Computed values

optB88-vdW run on tetragonal GaAgS2 finished: calculated direct band gap = 0.940 eV; vs experiment: band gap 2.73 eV
DFT-PBEsol run on tetragonal ordered Ca2IrIn0.5Ga0.5N [I4/mmm, no. 139] finished: volume per atom = 18.9 Å^3/atom
DFT (LDA) run on SrRhO6I [P312] (remark: doubtful: it includes the strain energy of another functional's geometry) finished: E_form = -1.61 eV/atom
hybrid DFT (HSE06) run on rhombohedral HfHgF6 [R-3, no. 148] finished: calculated E_g = 5.81 eV
DFT-PBEsol run on layered CoLiO2, under uniaxial strain of +3.6% in the [1-100] direction finished: volume per atom = 8.0 Å^3/atom; vs experiment: unstrained CoLiO2 (R-3m): volume 8.04 Å³/atom (298 K, diffraction)
HSE03 run on tetragonal Sn2AgMgSr [I-4m2, no. 119] finished: c33 = 97.23 GPa, c44 = 28.50 GPa, ν_H = 0.266, longitudinal acoustic velocity (polycrystalline average) = 3.790 km/s, transverse sound velocity v_t of the polycrystalline aggregate = 2.141 km/s, θ_D^el = 237.1 K
optB88-vdW run on tetragonal Ni5Fe [P4/mmm, no. 123] finished: net magnetic moment μ = 0.92 μB per atom
r²SCAN+rVV10 run on orthorhombic ZnCuAs [Cmcm, no. 63] (remark: without LO-TO splitting) finished: highest-frequency Γ mode without LO–TO splitting = 257 cm^-1
hybrid DFT (HSE06) run on tetragonal Ga2CoRu [P4/mmm, no. 123] finished: c13 = 145.9 GPa, c33 = 366.1 GPa, c44 = 129.3 GPa, ν_H = 0.269, longitudinal acoustic velocity (polycrystalline average) = 6.144 km/s, transverse sound velocity v_t of the polycrystalline aggregate = 3.455 km/s
r²SCAN+D3(BJ) run on monoclinic In3TeS2 [C2/m, no. 12] finished: volume per atom = 30.1 Å^3/atom
hybrid DFT (HSE06) run on MnHfF6 [Fm-3m] finished: calculated E_g = 5.93 eV
DFT (LDA) run on Na3Sr3AsSb2 [P-62m], at 6 GPa finished: lowest q = 0 optical phonon frequency ν_opt (minus sign if imaginary) = 100.4 cm^-1